Q: What does OFR2 give for InNiY (P-62m) ((10-10) biaxial strain, ε∥ = +3%, ε⊥ = 0)?
A: The DOS near EF (about ±0.2 eV) is 0.831 states/eV per atom.

Task: estimate the SevenNet-l3i5 (machine-learned potential) result for Y4RhTe3 (Cmmm).
Answer: lowest zone-center optical phonon frequency (negative if imaginary) 15.66 cm-1

Task: estimate the MVS result for CuO (P3221).
Answer: DOS near EF (about ±0.4 eV) 0.713 states/eV per atom

Task: estimate the rVV10 result for C4H6N2Te3 (P21/c).
Answer: conduction-band effective mass 2.23 m₀

Q: What does r²SCAN+SOC give for Sb3Te4 (P63/m)?
A: The theoretical VBM–CBM gap is 0.00 eV.

Q: What does r²SCAN give for AuBr3 (R-3m)?
A: The DOS near EF (about ±0.2 eV) is 0.395 states/eV per atom and the average Fermi velocity is 2.284 10⁵ m/s.

Task: estimate the PBEsol result for Ir3Co5Rh (Imm2) (remark: doubtful).
Answer: cell length a 3.588 angstrom, b lattice parameter 7.810 angstrom, c-axis lattice parameter 7.632 angstrom, ρ 15.13 g/cm^3 and mean nearest-neighbor separation 2.508 angstrom

Q: What does PBEsol give for Tl2RbAsF6 (Fm-3m)?
A: The atomic volume is 19.8 Å^3/atom.

Task: estimate the PET-OMAD-S (machine-learned potential) result for Au2Ag2Mg6Ba (Amm2).
Answer: atomic volume 21.7 Å^3/atom

Task: estimate the PBEsol result for ordered Mg0.5Zn0.5PbP2O8 (C2/m) (fixed MgZnSn2P4O16 cell).
Answer: theoretical Eg^dir 1.370 eV

Task: estimate the PBEsol result for Ru3V (Pm-3m) (fixed VCo3 cell).
Answer: DOS near EF (about ±0.2 eV) 0.799 states/eV per atom and average Fermi velocity 6.211 10⁵ m/s

Q: What does HSE06 give for Nb8CuNi3Pt12 (R-3m) (remark: doubtful: it includes the strain energy of another functional's geometry)?
A: The E_form is -0.37 eV per atom.

Q: What does r²SCAN give for Ti2CN (C2/m) ([100] axis strained uniaxially by -1.5%)?
A: The cell length a is 9.895 angstrom, the b lattice parameter is 3.038 angstrom, the c-axis lattice parameter is 5.264 angstrom, the ρ is 5.187 g/cm^3, the mean nearest-neighbor separation is 2.123 angstrom and the minimum first-shell distance around C is 2.120 angstrom.

Task: estimate the HSE06 result for BiNp (Fm-3m).
Answer: magnetization M 1.99 Bohr magnetons per atom

Task: estimate the HSE06+D3 result for Mo3S4Se2 (Cm).
Answer: theoretical Eg^dir 1.915 eV

Measurements on unstrained NiMn (Pm-3m) find a volume of 13.23 Å³/atom (diffraction).
Q: What does r²SCAN give for B2 NiMn (Pm-3m) (+2% uniaxial strain along [001])?
A: The atomic volume is 12.5 Å^3/atom.

Task: estimate the TM result for InNaAs (C2/m) (biaxially strained by -0.5% in the (001) plane).
Answer: DOS near EF (about ±0.2 eV) 0.069 states/eV per atom

Q: What does PBEsol give for Zr2Pr2O5S2 (I4/mmm) (pressure: 7.5 GPa)?
A: The cell length a is 3.889 angstrom, the c-axis lattice parameter is 23.51 angstrom, the ρ is 5.683 g/cm^3, the mean nearest-neighbor separation is 2.228 angstrom, the minimum first-shell distance around S is 2.788 angstrom and the longest S–neighbour distance in the first coordination sphere is 3.408 angstrom.

Q: What does PBEsol give for Al8Cu2Ni2W3Ru (Fmmm)?
A: The DOS near EF (about ±0.4 eV) is 0.506 states/eV per atom, the isotropic shear modulus μ (Hill approximation) is 63.02 GPa, the isotropic Young's modulus in the Voigt–Reuss–Hill (VRH) scheme is 168.3 GPa, the Poisson's ratio νH in the Hill approximation is 0.335, the aggregate compressional wave velocity VP is 5.456 km s⁻¹ and the isotropic aggregate VS is 2.717 km s⁻¹.

Q: What does MACE-MPA-0 (machine-learned potential) give for Pd3Rh (Pmmn)?
A: The E_form is 0.09 eV per atom.

Q: What does sX-LDA give for ordered Sn0.2Si0.8 (Imm2)?
A: The theoretical VBM–CBM gap is 0.23 eV.

Q: What does PBEsol give for Ir3TiSiGe (P-6m2)?
A: The E_form is -0.19 eV per atom.

Task: estimate the PBEsol result for Pb3SnCd2Te6 (P3m1).
Answer: ρ 7.772 g/cm^3, mean nearest-neighbor separation 3.101 angstrom, cell length a 4.448 angstrom, c-axis lattice parameter 21.58 angstrom and mean Cd-site bond distance (CN = 6) 3.032 angstrom

Q: What does HSE06 give for TlK2CsCl4 (P2/m)?
A: The theoretical VBM–CBM gap is 4.92 eV.

Task: estimate the PBEsol result for V2Co (I4/mcm) (on the lattice of Nb2Co).
Answer: DOS near EF (about ±0.2 eV) 1.538 states/eV per atom

Q: What does PET-OMat-S+D3(BJ) (machine-learned potential) give for Ga2O3 (Pnma) ([100] axis strained uniaxially by +0.75%)?
A: The strain energy Es is 0.511 meV/atom and the uniaxial stress (+ tensile, − compressive) is 1.865 GPa.

Task: estimate the PBEsol result for ordered FrPtBr1.5Cl1.5 (R-3m).
Answer: E_form -0.95 eV per atom

Task: estimate the PET-OMat-S (machine-learned potential) result for Ga2Al2Co2Mn (P4mm).
Answer: atomic volume 13.4 Å^3/atom

Task: estimate the PBEsol result for V2MoBaO8 (P-3m1) (remark: doubtful).
Answer: E_form -2.43 eV per atom

Task: estimate the HSE06 result for Ag2Ta5W (P-4m2).
Answer: theoretical VBM–CBM gap 0.00 eV

Q: What does r²SCAN give for Mg2SiSe4 (Fd-3m)?
A: The conduction-band effective mass is 0.12 m₀.

Task: estimate the HSE06 result for Hg5BeS3Se3 (P3m1).
Answer: theoretical Eg^dir 0.235 eV